{"formula": "α-Co₂SiO₄", "xc": "PBE+U", "B0 [GPa]": 129, "lab value": "bulk modulus = 148 GPa (olivine, single crystal, 298 K, adiabatic)"}
{"formula": "chalcopyrite ZnSiP2", "sg": "I-42d", "xc": "LDA", "B0 [GPa]": 98, "lab value": "bulk modulus = 97.5 GPa (powder)"}
{"formula": "bismuthinite (Bi₂S₃)", "xc": "revTPSS", "B0 [GPa]": 33, "lab value": "bulk modulus = 36.6 GPa"}
{"formula": "pyrite-type NiS₂", "xc": "revPBE+D3", "remark": "D3 may have made this false", "B0 [GPa]": 112, "lab value": "bulk modulus = 109 GPa (vaesite, linear P-V fit to 4 GPa, static compression)"}